Relaxed structures from a DFT study of vanadium (V, which isn't a vacancy) on Ga's site in Ga2O3 (R-3c)

They can include metastable forms and reference structures, such as a clean host or a free molecule. Learned potentials proposed many of the starting structures, and made any amorphous part.

A periodic cell (Ga75O114V, atomic moments summing to 1.9 μB), relaxed in r2SCAN with forces of up to 0.14 eV/Å left:
190
Lattice="7.4783 10.0743 4.4812 12.4638 -1.4392 -4.4812 -4.9855 11.5135 -4.4812" pbc="T T T"
O 8.248 8.492 -7.853
O 5.723 10.202 -7.856
O 8.469 11.534 -7.857
V 7.481 10.072 -6.983
Ga 7.478 7.189 -6.43
Ga 4.98 11.515 -6.432
Ga 9.975 11.518 -6.434
O 9.214 4.447 -5.602
O 6.498 5.753 -5.601
O 11.483 5.758 -5.601
O 4.227 7.064 -5.601
O 9.214 7.069 -5.602
O 1.739 8.763 -5.602
O 6.718 8.752 -5.586
O 11.709 8.763 -5.601
O 4.007 10.073 -5.601
O 9.002 10.079 -5.587
O 1.737 11.384 -5.602
O 6.715 11.39 -5.588
O 11.709 11.386 -5.602
O 4.227 13.082 -5.602
O 9.213 13.081 -5.602
O 6.498 14.393 -5.6
O 11.483 14.392 -5.601
O 9.213 15.7 -5.602
Ga 7.478 4.314 -4.777
Ga 12.462 4.318 -4.777
Ga 0.002 8.636 -4.777
Ga 4.98 8.63 -4.771
Ga 9.977 8.633 -4.771
Ga 2.491 12.954 -4.777
Ga 7.478 12.958 -4.772
Ga 12.466 12.954 -4.777
Ga 9.972 17.268 -4.777
Ga 12.464 1.444 -4.19
Ga 4.985 5.756 -4.187
Ga 9.97 5.755 -4.187
Ga -2.487 10.074 -4.19
Ga 2.49 10.077 -4.186
Ga 7.478 10.074 -4.159
Ga 12.464 10.076 -4.187
Ga 4.984 14.393 -4.187
Ga 9.973 14.393 -4.187
Ga 12.46 18.707 -4.189
O 8.451 0.004 -3.36
O 10.727 1.311 -3.359
O 8.233 3.007 -3.361
O 13.218 3.013 -3.361
O 5.965 4.317 -3.362
O 10.949 4.318 -3.362
O 3.249 5.631 -3.361
O 8.234 5.628 -3.362
O 13.218 5.631 -3.361
O 0.759 7.326 -3.361
O 5.74 7.323 -3.356
O 10.726 7.324 -3.36
O -1.508 8.635 -3.362
O 3.472 8.638 -3.36
O 8.46 8.633 -3.357
O 13.442 8.635 -3.362
O 0.757 9.948 -3.361
O 5.74 9.946 -3.357
O 10.73 9.945 -3.357
O -1.735 11.644 -3.359
O 3.249 11.643 -3.362
O 8.235 11.644 -3.357
O 13.221 11.643 -3.361
O 0.981 12.955 -3.362
O 5.965 12.955 -3.358
O 10.951 12.953 -3.363
O -1.728 14.269 -3.359
O 3.249 14.265 -3.361
O 8.236 14.263 -3.36
O 13.221 14.263 -3.361
O 5.743 15.959 -3.361
O 10.729 15.959 -3.361
O 15.713 15.952 -3.358
O 8.458 17.268 -3.362
O 13.445 17.27 -3.359
O 10.724 18.577 -3.361
Ga 4.984 2.881 -2.533
Ga 9.97 2.881 -2.535
Ga 14.956 2.88 -2.538
Ga -2.491 7.197 -2.538
Ga 2.493 7.197 -2.533
Ga 7.478 7.194 -2.533
Ga 12.463 7.197 -2.533
Ga 0.003 11.515 -2.534
Ga 4.983 11.516 -2.533
Ga 9.974 11.515 -2.533
Ga 14.956 11.512 -2.533
Ga 2.495 15.832 -2.533
Ga 7.479 15.831 -2.533
Ga 12.463 15.829 -2.534
Ga 9.971 20.148 -2.538
Ga 4.986 0.001 -1.945
Ga 2.494 4.321 -1.948
Ga 7.478 4.317 -1.948
Ga 12.462 4.318 -1.948
Ga 0.002 8.636 -1.948
Ga 4.985 8.633 -1.941
Ga 9.973 8.635 -1.941
Ga 14.953 8.634 -1.948
Ga 2.493 12.953 -1.948
Ga 7.476 12.953 -1.942
Ga 12.464 12.952 -1.948
Ga 17.448 12.952 -1.945
Ga 0.001 17.269 -1.945
Ga 4.988 17.267 -1.948
Ga 9.97 17.268 -1.948
O 4.228 1.569 -1.119
O 1.513 2.885 -1.128
O 6.498 2.879 -1.12
O -0.758 4.189 -1.121
O 4.229 4.191 -1.121
O 9.214 4.19 -1.121
O 1.735 5.887 -1.121
O 6.722 5.884 -1.12
O 11.707 5.885 -1.12
O 16.693 5.884 -1.12
O 4.004 7.196 -1.118
O 8.991 7.195 -1.119
O 13.976 7.193 -1.12
O 1.736 8.507 -1.12
O 6.723 8.506 -1.12
O 11.708 8.505 -1.119
O 16.688 8.503 -1.127
O 4.229 10.203 -1.12
O 9.214 10.204 -1.121
O 14.199 10.202 -1.121
O 1.515 11.513 -1.12
O 6.497 11.512 -1.12
O 11.485 11.513 -1.12
O 16.469 11.511 -1.118
O 4.228 12.824 -1.12
O 9.215 12.824 -1.12
O 14.199 12.822 -1.12
O 1.738 14.52 -1.12
O 6.722 14.521 -1.119
O 11.706 14.518 -1.121
O 4.007 15.83 -1.12
O 8.991 15.83 -1.12
O 1.738 17.142 -1.118
O 6.724 17.142 -1.121
O 4.234 18.835 -1.127
O 6.5 20.149 -1.121
Ga 2.489 1.448 -0.294
Ga 4.985 5.756 -0.294
Ga 9.972 5.757 -0.293
Ga 2.493 10.074 -0.293
Ga 7.479 10.074 -0.292
Ga 12.465 10.074 -0.294
Ga 17.445 10.067 -0.295
Ga 4.986 14.393 -0.294
Ga 9.971 14.392 -0.294
Ga 2.502 18.708 -0.294
Ga 4.986 2.882 0.295
Ga 2.49 7.195 0.296
Ga 7.478 7.195 0.296
Ga 12.465 7.195 0.296
Ga 4.984 11.515 0.296
Ga 9.972 11.515 0.296
Ga 14.953 11.513 0.295
Ga 2.494 15.829 0.296
Ga 7.478 15.834 0.296
O 5.745 4.449 1.122
O 3.473 5.759 1.121
O 8.459 5.757 1.12
O 5.742 7.067 1.121
O 10.729 7.069 1.12
O 3.249 8.763 1.12
O 8.234 8.764 1.119
O 13.219 8.765 1.122
O 5.965 10.075 1.118
O 10.952 10.075 1.12
O 3.248 11.385 1.121
O 8.236 11.386 1.119
O 13.218 11.387 1.122
O 5.742 13.083 1.12
O 10.728 13.083 1.12
O 3.473 14.39 1.121
O 8.457 14.394 1.119
O 5.742 15.702 1.122
Ga 4.988 8.637 1.946
Ga 9.97 8.637 1.946
Ga 7.478 12.952 1.945
Ga 7.478 10.074 2.534
O 6.501 8.631 3.359
O 9.217 9.949 3.358
O 6.718 11.642 3.357

A periodic cell (Ga75O114V, charge -1, atomic moments summing to 2.8 μB), relaxed in r2SCAN:
190
Lattice="7.4783 10.0743 4.4812 12.4638 -1.4392 -4.4812 -4.9855 11.5135 -4.4812" pbc="T T T"
O 8.258 8.421 -7.872
O 5.656 10.228 -7.876
O 8.521 11.576 -7.876
V 7.479 10.076 -6.97
Ga 7.482 7.207 -6.435
Ga 4.993 11.504 -6.436
Ga 9.96 11.511 -6.436
O 9.216 4.441 -5.599
O 6.497 5.754 -5.603
O 11.486 5.755 -5.604
O 4.22 7.06 -5.598
O 9.222 7.06 -5.598
O 6.707 8.724 -5.553
O 1.733 8.762 -5.604
O 11.718 8.759 -5.598
O 3.996 10.071 -5.598
O 9.033 10.083 -5.552
O 1.731 11.385 -5.599
O 6.696 11.412 -5.554
O 11.71 11.384 -5.604
O 4.227 13.083 -5.604
O 9.216 13.091 -5.599
O 6.497 14.402 -5.598
O 11.487 14.396 -5.599
O 9.215 15.705 -5.604
Ga 7.477 4.318 -4.781
Ga 12.462 4.317 -4.778
Ga 0 8.637 -4.778
Ga 4.979 8.628 -4.768
Ga 9.98 8.633 -4.769
Ga 2.493 12.953 -4.782
Ga 7.476 12.96 -4.769
Ga 12.464 12.952 -4.782
Ga 9.973 17.269 -4.778
Ga 12.469 1.44 -4.183
Ga 4.986 5.755 -4.19
Ga 9.97 5.757 -4.189
Ga -2.495 10.069 -4.182
Ga 2.493 10.074 -4.189
Ga 7.479 10.073 -4.198
Ga 12.465 10.076 -4.19
Ga 4.984 14.392 -4.19
Ga 9.971 14.391 -4.19
Ga 12.46 18.715 -4.182
O 8.428 0.019 -3.355
O 10.73 1.322 -3.36
O 8.232 3.012 -3.364
O 13.222 3.024 -3.364
O 5.965 4.316 -3.363
O 10.949 4.32 -3.362
O 3.249 5.628 -3.362
O 8.233 5.629 -3.364
O 13.219 5.633 -3.363
O 0.761 7.323 -3.363
O 10.729 7.323 -3.357
O -1.5 8.625 -3.364
O 3.47 8.635 -3.357
O 13.444 8.634 -3.363
O 0.76 9.945 -3.361
O -1.728 11.636 -3.36
O 3.251 11.644 -3.363
O 13.221 11.643 -3.363
O 0.985 12.953 -3.364
O 10.951 12.95 -3.364
O -1.705 14.28 -3.354
O 3.248 14.264 -3.363
O 8.236 14.265 -3.358
O 13.218 14.259 -3.364
O 15.711 15.925 -3.354
O 5.742 15.961 -3.362
O 10.726 15.957 -3.362
O 8.454 17.266 -3.364
O 13.433 17.267 -3.359
O 10.713 18.574 -3.363
O 5.731 7.314 -3.342
O 8.463 8.636 -3.349
O 5.742 9.941 -3.349
O 10.743 9.942 -3.342
O 8.231 11.645 -3.349
O 5.961 12.967 -3.342
Ga 4.982 2.881 -2.534
Ga 9.97 2.878 -2.536
Ga 14.96 2.878 -2.538
Ga -2.495 7.193 -2.538
Ga 2.494 7.196 -2.533
Ga 7.478 7.199 -2.538
Ga 12.463 7.197 -2.533
Ga 0.001 11.514 -2.535
Ga 4.989 11.512 -2.539
Ga 9.968 11.511 -2.539
Ga 14.955 11.51 -2.534
Ga 2.497 15.832 -2.534
Ga 7.478 15.83 -2.533
Ga 12.464 15.83 -2.535
Ga 9.969 20.152 -2.538
Ga 2.496 4.323 -1.952
Ga 7.479 4.32 -1.951
Ga 14.95 8.635 -1.952
Ga 2.495 12.951 -1.952
Ga 12.461 12.952 -1.952
Ga 4.988 17.265 -1.951
Ga 4.981 0.002 -1.943
Ga 12.464 4.32 -1.95
Ga 0.002 8.633 -1.95
Ga 4.986 8.634 -1.942
Ga 9.971 8.636 -1.942
Ga 17.45 12.948 -1.943
Ga 7.477 12.952 -1.942
Ga 0.004 17.273 -1.943
Ga 9.968 17.269 -1.95
O 4.226 1.573 -1.12
O 1.519 2.893 -1.144
O 6.498 2.881 -1.123
O -0.755 4.19 -1.123
O 4.233 4.194 -1.125
O 9.213 4.191 -1.122
O 1.737 5.889 -1.122
O 6.722 5.885 -1.12
O 11.707 5.886 -1.122
O 16.69 5.886 -1.122
O 4.004 7.196 -1.117
O 8.991 7.195 -1.12
O 13.973 7.195 -1.122
O 1.737 8.506 -1.121
O 6.722 8.505 -1.117
O 11.708 8.504 -1.118
O 16.677 8.504 -1.143
O 4.228 10.203 -1.12
O 9.215 10.204 -1.116
O 14.192 10.203 -1.126
O 1.516 11.514 -1.122
O 6.497 11.513 -1.116
O 11.484 11.515 -1.12
O 16.466 11.509 -1.12
O 4.228 12.823 -1.12
O 9.215 12.824 -1.121
O 14.198 12.823 -1.123
O 1.738 14.519 -1.123
O 6.723 14.522 -1.118
O 11.705 14.518 -1.122
O 4.009 15.825 -1.125
O 8.991 15.83 -1.122
O 1.742 17.141 -1.12
O 6.725 17.138 -1.122
O 4.238 18.826 -1.142
O 6.499 20.147 -1.122
Ga 2.483 1.45 -0.288
Ga 4.986 5.759 -0.293
Ga 9.972 5.758 -0.296
Ga 2.493 10.073 -0.296
Ga 7.478 10.074 -0.29
Ga 12.461 10.074 -0.294
Ga 17.444 10.062 -0.288
Ga 4.986 14.39 -0.294
Ga 9.97 14.392 -0.296
Ga 2.506 18.713 -0.286
Ga 4.993 2.883 0.294
Ga 2.491 7.195 0.295
Ga 7.479 7.195 0.294
Ga 12.465 7.195 0.295
Ga 4.984 11.514 0.294
Ga 9.972 11.515 0.294
Ga 14.949 11.518 0.294
Ga 2.493 15.823 0.294
Ga 7.478 15.833 0.295
O 5.749 4.452 1.12
O 3.475 5.759 1.12
O 8.459 5.754 1.114
O 5.742 7.068 1.12
O 10.73 7.067 1.114
O 3.248 8.763 1.114
O 8.233 8.763 1.118
O 13.216 8.766 1.12
O 5.965 10.076 1.117
O 10.95 10.074 1.119
O 3.246 11.385 1.114
O 8.237 11.384 1.118
O 13.212 11.388 1.12
O 5.742 13.082 1.119
O 10.729 13.085 1.114
O 3.474 14.383 1.12
O 8.457 14.394 1.114
O 5.743 15.699 1.119
Ga 4.986 8.639 1.948
Ga 9.967 8.633 1.948
Ga 7.481 12.951 1.947
Ga 7.478 10.074 2.547
O 6.493 8.634 3.356
O 9.219 9.942 3.355
O 6.722 11.647 3.355

A periodic cell (Ga75O114V, charge +1, atomic moments summing to 0.9 μB), relaxed in r2SCAN:
190
Lattice="7.4783 10.0743 4.4812 12.4638 -1.4392 -4.4812 -4.9855 11.5135 -4.4812" pbc="T T T"
O 8.233 8.642 -7.821
O 5.8 10.199 -7.843
O 8.411 11.5 -7.811
V 7.519 10.051 -6.978
Ga 7.448 7.158 -6.389
Ga 4.979 11.529 -6.428
Ga 9.999 11.535 -6.425
O 9.208 4.464 -5.609
O 6.487 5.738 -5.594
O 11.473 5.77 -5.604
O 4.238 7.068 -5.607
O 9.197 7.095 -5.622
O 1.747 8.768 -5.603
O 6.726 8.765 -5.598
O 11.699 8.774 -5.607
O 4.022 10.08 -5.609
O 8.99 10.098 -5.606
O 1.746 11.385 -5.607
O 6.737 11.354 -5.614
O 11.717 11.389 -5.603
O 4.232 13.085 -5.6
O 9.209 13.079 -5.61
O 6.501 14.385 -5.603
O 11.479 14.388 -5.609
O 9.217 15.702 -5.604
Ga 7.479 4.306 -4.767
Ga 12.459 4.326 -4.779
Ga 0.012 8.636 -4.78
Ga 4.973 8.636 -4.768
Ga 9.978 8.636 -4.765
Ga 2.492 12.957 -4.774
Ga 7.484 12.958 -4.77
Ga 12.471 12.959 -4.775
Ga 9.976 17.272 -4.78
Ga 12.452 1.449 -4.201
Ga 4.981 5.755 -4.18
Ga 9.969 5.757 -4.187
Ga -2.449 10.094 -4.227
Ga 2.493 10.083 -4.188
Ga 12.467 10.078 -4.185
Ga 4.989 14.395 -4.185
Ga 9.975 14.396 -4.189
Ga 12.471 18.71 -4.191
Ga 7.475 10.073 -4.133
O 8.478 -0.009 -3.365
O 10.727 1.306 -3.355
O 8.237 3.007 -3.36
O 13.215 3.004 -3.364
O 5.967 4.319 -3.357
O 10.95 4.319 -3.365
O 3.247 5.633 -3.36
O 8.235 5.631 -3.366
O 13.216 5.628 -3.362
O 0.751 7.335 -3.359
O 5.745 7.331 -3.367
O 10.723 7.329 -3.366
O 3.474 8.641 -3.364
O 8.46 8.635 -3.364
O 13.443 8.638 -3.361
O -1.524 8.656 -3.367
O 5.738 9.949 -3.362
O 10.722 9.949 -3.369
O 0.754 9.951 -3.366
O 3.249 11.647 -3.361
O 8.237 11.645 -3.366
O 13.222 11.648 -3.361
O -1.741 11.66 -3.366
O 5.971 12.945 -3.372
O 0.98 12.957 -3.361
O 10.954 12.957 -3.365
O -1.75 14.261 -3.369
O 3.253 14.266 -3.36
O 8.238 14.262 -3.363
O 13.225 14.271 -3.36
O 5.743 15.963 -3.358
O 10.733 15.965 -3.366
O 15.709 16.009 -3.367
O 8.466 17.272 -3.361
O 13.475 17.282 -3.353
O 10.744 18.583 -3.362
Ga 4.988 2.881 -2.537
Ga 9.972 2.885 -2.534
Ga 14.949 2.886 -2.542
Ga -2.49 7.21 -2.541
Ga 2.49 7.202 -2.534
Ga 7.478 7.193 -2.53
Ga 12.464 7.198 -2.534
Ga 0.007 11.518 -2.535
Ga 4.98 11.519 -2.529
Ga 9.977 11.521 -2.534
Ga 14.958 11.516 -2.534
Ga 2.494 15.83 -2.537
Ga 7.482 15.834 -2.535
Ga 12.457 15.829 -2.536
Ga 9.977 20.146 -2.539
Ga 4.999 0.003 -1.959
Ga -0.01 17.267 -1.957
Ga 2.493 4.323 -1.945
Ga 7.479 4.319 -1.943
Ga 12.462 4.318 -1.947
Ga 0 8.646 -1.947
Ga 4.985 8.637 -1.939
Ga 9.974 8.638 -1.939
Ga 14.959 8.635 -1.944
Ga 2.494 12.957 -1.944
Ga 7.477 12.958 -1.942
Ga 12.466 12.954 -1.945
Ga 17.448 12.963 -1.949
Ga 4.988 17.276 -1.942
Ga 9.975 17.27 -1.949
O 4.243 1.569 -1.125
O 1.511 2.875 -1.111
O 6.5 2.882 -1.118
O -0.758 4.193 -1.122
O 4.228 4.188 -1.118
O 9.217 4.191 -1.121
O 1.732 5.891 -1.122
O 6.723 5.89 -1.12
O 11.709 5.888 -1.12
O 16.706 5.887 -1.116
O 4.003 7.2 -1.12
O 8.991 7.199 -1.118
O 13.98 7.196 -1.12
O 1.734 8.511 -1.121
O 6.725 8.508 -1.122
O 11.709 8.505 -1.12
O 16.708 8.505 -1.113
O 4.23 10.207 -1.118
O 9.215 10.207 -1.124
O 14.208 10.203 -1.118
O 1.513 11.515 -1.121
O 6.498 11.515 -1.121
O 11.484 11.515 -1.123
O 16.473 11.521 -1.119
O 4.231 12.828 -1.12
O 9.215 12.824 -1.122
O 14.201 12.821 -1.118
O 1.742 14.524 -1.118
O 6.722 14.526 -1.121
O 11.704 14.522 -1.121
O 4.003 15.844 -1.111
O 8.991 15.836 -1.12
O 1.724 17.127 -1.125
O 6.723 17.148 -1.12
O 4.22 18.859 -1.1
O 6.506 20.151 -1.13
Ga 2.52 1.454 -0.317
Ga 4.984 5.76 -0.299
Ga 9.973 5.759 -0.292
Ga 2.493 10.077 -0.292
Ga 7.479 10.078 -0.295
Ga 12.469 10.076 -0.301
Ga 17.452 10.085 -0.306
Ga 4.986 14.398 -0.296
Ga 9.969 14.394 -0.294
Ga 2.473 18.675 -0.334
Ga 4.99 2.885 0.294
Ga 2.489 7.2 0.295
Ga 7.479 7.198 0.296
Ga 12.468 7.195 0.296
Ga 4.986 11.517 0.298
Ga 9.974 11.518 0.293
Ga 14.962 11.509 0.296
Ga 2.497 15.836 0.299
Ga 7.478 15.836 0.296
O 5.741 4.45 1.118
O 3.471 5.759 1.118
O 8.461 5.764 1.13
O 5.744 7.07 1.123
O 10.728 7.069 1.126
O 3.249 8.767 1.124
O 8.236 8.769 1.125
O 13.227 8.766 1.117
O 5.97 10.076 1.126
O 10.955 10.079 1.117
O 3.251 11.386 1.125
O 8.237 11.385 1.122
O 13.226 11.385 1.118
O 5.741 13.088 1.12
O 10.726 13.085 1.124
O 3.474 14.402 1.123
O 8.459 14.396 1.123
O 5.739 15.714 1.121
Ga 4.987 8.637 1.942
Ga 9.975 8.642 1.929
Ga 7.477 12.956 1.938
Ga 7.482 10.079 2.531
O 6.516 8.633 3.373
O 9.223 9.96 3.367
O 6.725 11.646 3.36

A periodic cell (Ga31O48V, charge +2), relaxed in HSE06 with forces of up to 0.19 eV/Å left:
80
Lattice="-4.9855 -8.6352 0 -9.971 0 0 -4.9855 -2.8784 -8.9624" pbc="T T T"
Ga -14.954 -8.636 -8.657
Ga -10.017 -8.605 -8.709
Ga -7.48 -4.375 -8.708
Ga -12.41 -4.293 -8.708
O -11.487 -5.737 -7.851
O -9.154 -10.179 -7.776
O -13.928 -10.085 -7.848
O -16.721 -8.796 -7.849
O -11.726 -8.785 -7.841
O -9.229 -7.083 -7.85
O -14.213 -7.02 -7.848
O -6.466 -5.765 -7.841
O -9.19 -4.451 -7.85
O -14.204 -4.251 -7.773
O -6.545 -2.838 -7.777
O -11.715 -2.719 -7.84
Ga -12.461 -7.172 -7.024
Ga -7.499 -7.208 -7.024
Ga -9.947 -2.893 -7.024
V -4.982 -2.879 -7.025
Ga -17.379 -10.082 -6.377
Ga -12.489 -10.015 -6.378
Ga -14.993 -5.813 -6.377
Ga -9.969 -5.758 -6.419
O -15.667 -10.21 -5.597
O -10.728 -10.24 -5.61
O -13.238 -8.472 -5.597
O -8.246 -8.54 -5.629
O -15.958 -7.233 -5.596
O -10.956 -7.2 -5.613
O -13.237 -5.865 -5.628
O -8.226 -5.895 -5.614
O -10.725 -4.183 -5.614
O -5.709 -4.176 -5.612
O -13.469 -2.86 -5.613
O -8.424 -2.877 -5.629
Ga -9.966 -8.633 -4.782
Ga -12.461 -4.323 -4.781
Ga -7.48 -4.319 -4.782
Ga -14.954 -8.637 -4.742
Ga -12.461 -7.197 -4.184
Ga -7.476 -7.197 -4.184
Ga -9.968 -2.88 -4.184
Ga -4.984 -2.879 -4.126
O -11.472 -8.639 -3.379
O -6.497 -8.639 -3.351
O -9.201 -7.331 -3.365
O -11.717 -5.633 -3.364
O -6.723 -5.619 -3.379
O -8.988 -4.306 -3.365
O -4.006 -4.328 -3.357
O -11.71 -3.014 -3.378
O -6.726 -3.001 -3.355
O -9.21 -1.309 -3.35
O -4.217 -1.309 -3.356
O -14.198 -7.322 -3.35
Ga -9.969 -5.758 -2.563
Ga -5.002 -5.765 -2.555
Ga -2.475 -1.453 -2.554
Ga -7.474 -1.421 -2.554
Ga -9.936 -8.647 -1.955
Ga -12.486 -4.343 -1.955
Ga -7.485 -4.286 -1.955
Ga -14.954 -8.637 -1.933
O -8.195 -8.768 -1.084
O -13.211 -8.743 -1.102
O -10.675 -7.079 -1.13
O -5.765 -7.077 -1.103
O -13.461 -5.791 -1.083
O -8.474 -5.712 -1.129
O -10.757 -4.49 -1.13
O -5.75 -4.444 -1.133
O -3.247 -2.765 -1.132
O -8.252 -2.719 -1.084
O -10.931 -1.458 -1.102
O -5.953 -1.435 -1.131
Ga -12.386 -7.191 -0.356
Ga -7.519 -7.137 -0.355
Ga -10.002 -2.948 -0.356
Ga -4.983 -2.88 -0.301

A periodic cell (Ga31O48V, charge +1, net moment 1 μB), relaxed in HSE06 with forces of up to 0.21 eV/Å left:
80
Lattice="-4.9855 -8.6352 0 -9.971 0 0 -4.9855 -2.8784 -8.9624" pbc="T T T"
Ga -14.949 -8.637 -8.666
Ga -9.982 -8.637 -8.678
Ga -12.426 -4.303 -8.705
Ga -7.472 -4.316 -8.669
O -16.699 -8.767 -7.852
O -11.707 -2.736 -7.85
O -13.964 -10.076 -7.845
O -9.048 -10.105 -7.807
O -11.713 -8.761 -7.841
O -9.224 -7.071 -7.849
O -14.211 -7.028 -7.85
O -6.477 -5.752 -7.837
O -11.491 -5.742 -7.85
O -9.204 -4.446 -7.847
O -14.212 -4.299 -7.812
O -6.657 -2.752 -7.838
Ga -12.465 -7.182 -7.027
Ga -7.494 -7.198 -7.024
Ga -9.963 -2.883 -7.021
V -4.946 -2.911 -6.983
Ga -17.423 -10.06 -6.428
Ga -12.474 -10.061 -6.431
Ga -14.989 -5.805 -6.392
Ga -9.973 -5.757 -6.43
O -15.703 -10.209 -5.606
O -10.713 -10.245 -5.622
O -13.226 -8.499 -5.61
O -8.245 -8.517 -5.612
O -15.954 -7.223 -5.597
O -10.957 -7.199 -5.609
O -13.238 -5.868 -5.625
O -8.234 -5.892 -5.61
O -10.732 -4.189 -5.609
O -5.738 -4.189 -5.606
O -13.456 -2.863 -5.616
O -8.447 -2.878 -5.61
Ga -14.954 -8.646 -4.767
Ga -9.97 -8.638 -4.783
Ga -12.462 -4.323 -4.776
Ga -7.492 -4.323 -4.777
Ga -12.464 -7.201 -4.192
Ga -7.479 -7.204 -4.182
Ga -9.974 -2.881 -4.189
Ga -4.992 -2.886 -4.132
O -11.477 -8.645 -3.382
O -6.496 -8.643 -3.357
O -14.199 -7.326 -3.367
O -9.212 -7.33 -3.364
O -11.715 -5.633 -3.368
O -6.727 -5.626 -3.371
O -8.992 -4.315 -3.358
O -4.008 -4.327 -3.364
O -11.712 -3.013 -3.371
O -6.731 -3.009 -3.357
O -9.216 -1.312 -3.36
O -4.225 -1.314 -3.364
Ga -7.48 -1.432 -2.554
Ga -9.972 -5.764 -2.546
Ga -4.996 -5.769 -2.542
Ga -2.486 -1.447 -2.538
Ga -9.958 -8.639 -1.951
Ga -12.475 -4.329 -1.95
Ga -14.955 -8.639 -1.942
Ga -7.481 -4.312 -1.94
O -13.209 -8.756 -1.123
O -8.222 -8.772 -1.114
O -10.715 -7.075 -1.128
O -5.746 -7.069 -1.127
O -13.45 -5.769 -1.112
O -8.46 -5.75 -1.116
O -10.739 -4.47 -1.129
O -5.742 -4.449 -1.125
O -3.241 -2.756 -1.121
O -8.247 -2.735 -1.099
O -10.938 -1.451 -1.112
O -5.96 -1.444 -1.133
Ga -12.441 -7.189 -0.317
Ga -7.478 -7.192 -0.306
Ga -9.994 -2.917 -0.332
Ga -4.976 -2.884 -0.299

A periodic cell (Ga31O48V, net moment 2 μB), relaxed in HSE06 with forces of up to 0.13 eV/Å left:
80
Lattice="-4.9855 -8.6352 0 -9.971 0 0 -4.9855 -2.8784 -8.9624" pbc="T T T"
Ga -14.954 -8.636 -8.667
Ga -9.966 -8.633 -8.668
Ga -12.459 -4.322 -8.668
Ga -7.48 -4.318 -8.668
O -8.98 -10.061 -7.86
O -14.187 -4.46 -7.858
O -6.733 -2.751 -7.856
O -13.98 -10.073 -7.843
O -16.683 -8.758 -7.843
O -11.702 -8.764 -7.841
O -14.198 -7.074 -7.843
O -9.212 -7.063 -7.844
O -11.479 -5.761 -7.845
O -6.496 -5.756 -7.843
O -9.214 -4.446 -7.843
O -11.706 -2.75 -7.842
Ga -12.462 -7.196 -7.02
Ga -7.476 -7.198 -7.02
Ga -9.967 -2.879 -7.02
V -4.983 -2.882 -6.977
Ga -17.442 -10.071 -6.434
Ga -12.468 -10.072 -6.432
Ga -14.954 -5.765 -6.433
Ga -9.969 -5.758 -6.43
O -15.71 -10.207 -5.603
O -10.732 -10.198 -5.592
O -13.22 -8.508 -5.602
O -8.236 -8.512 -5.605
O -15.935 -7.198 -5.602
O -10.949 -7.196 -5.602
O -13.218 -5.886 -5.605
O -8.233 -5.89 -5.603
O -10.726 -4.192 -5.603
O -5.743 -4.2 -5.593
O -13.434 -2.878 -5.594
O -8.453 -2.881 -5.605
Ga -14.955 -8.637 -4.779
Ga -9.969 -8.632 -4.776
Ga -12.458 -4.321 -4.776
Ga -7.48 -4.322 -4.776
Ga -12.462 -7.198 -4.187
Ga -7.475 -7.197 -4.187
Ga -9.969 -2.878 -4.187
Ga -4.984 -2.879 -4.156
O -11.482 -8.635 -3.36
O -6.496 -8.636 -3.365
O -14.197 -7.324 -3.364
O -9.212 -7.324 -3.364
O -11.705 -5.627 -3.364
O -6.722 -5.629 -3.359
O -8.989 -4.319 -3.365
O -4.003 -4.32 -3.361
O -11.702 -3.007 -3.36
O -6.72 -3.007 -3.36
O -9.213 -1.31 -3.364
O -4.225 -1.309 -3.36
Ga -9.969 -5.758 -2.537
Ga -4.983 -5.761 -2.537
Ga -7.479 -1.439 -2.537
Ga -2.487 -1.439 -2.536
Ga -14.955 -8.637 -1.946
Ga -9.972 -8.635 -1.944
Ga -12.459 -4.317 -1.945
Ga -7.475 -4.323 -1.944
O -13.216 -8.766 -1.125
O -8.237 -8.767 -1.129
O -10.731 -7.069 -1.122
O -5.743 -7.071 -1.124
O -13.44 -5.754 -1.13
O -8.456 -5.763 -1.121
O -5.738 -4.451 -1.121
O -10.721 -4.447 -1.123
O -8.23 -2.757 -1.13
O -3.248 -2.752 -1.12
O -10.948 -1.443 -1.123
O -5.964 -1.442 -1.12
Ga -12.467 -7.192 -0.296
Ga -7.479 -7.204 -0.296
Ga -9.961 -2.88 -0.296
Ga -4.983 -2.88 -0.296
